TiZr2SiO8 [Cmm2]
functional: PBE+U
V/N: 11.1 Å^3/atom

ordered Si₀.₅Ge₀.₅ [P3m1], uniaxial [0001] strain of +1%
functional: GFN1-xTB (tight binding)
V/N: 23.2 Å^3/atom

BaCoF4 [Cmc21], +1% biaxial strain in the (001) plane
functional: r2SCAN
V/N: 14.9 Å^3/atom
experimental value: unstrained BaCoF4 (Cmc21): volume 15.11 Å³/atom (296 K, diffraction)

CaMnSb2 [I4/mmm], at 8 GPa
functional: PBEsol
V/N: 21.1 Å^3/atom

Ba₂ZrTiO₆ [Pmm2], uniaxial [100] strain of +1.6%
functional: rigid-ion Morse (force field)
remark: doubtful
V/N: 14.0 Å^3/atom

hcp Ag [P63/mmc]
functional: r2SCAN
V/N: 17.4 Å^3/atom
experimental value: volume 17.81 Å³/atom (diffraction)

ZrN (zirconium nitride) [P6₃/mmc], NiAs-type input structure
functional: PBEsol
V/N: 12.3 Å^3/atom
experimental value: ZrN (Fm-3m): volume 11.99 Å³/atom (diffraction)

GaAlP2 [P3m1]
functional: r2SCAN
V/N: 20.4 Å^3/atom

Mo2SeTe3 [P3m1], +0.75% biaxial strain in the (0001) plane
functional: rev-vdW-DF2
V/N: 24.3 Å^3/atom

Ni (nickel) [I4/mmm], at 4 gigapascals
functional: EAM (force field)
V/N: 10.6 Å^3/atom
experimental value: Ni (Fm-3m) at ambient pressure: volume 10.94 Å³/atom (293 K, diffraction)

cubic germanium telluride
functional: r2SCAN
V/N: 26.5 Å^3/atom
experimental value: volume 27.16 Å³/atom (diffraction)

TiMn₂ Laves phase, ε_biax = +2% in the (0001) plane
functional: PBE
V/N: 12.9 Å^3/atom
experimental value: unstrained TiMn2 (P63/mmc): volume 13.38 Å³/atom (diffraction)

Hf₂S (dihafnium sulfide) [P6₃/mmc], ε_biax = +0.75% in the (112̄0) plane
functional: PET-MAD-S 1.6 (machine-learned potential)
V/N: 19.6 Å^3/atom

ordered Sn₀.₂Si₀.₈C [R3m], uniaxial [112̄0] strain of +3%
functional: GFN1-xTB (tight binding)
V/N: 11.9 Å^3/atom

ordered Ge₀.₅Si₀.₅O₂ [C2], uniaxial [001] strain of +4.5%
functional: PBEsol
V/N: 16.6 Å^3/atom

cubic strontium stannate
functional: rigid-ion Morse (force field)
V/N: 13.5 Å^3/atom
experimental value: SrSnO3 (Pnma): volume 13.13 Å³/atom (diffraction)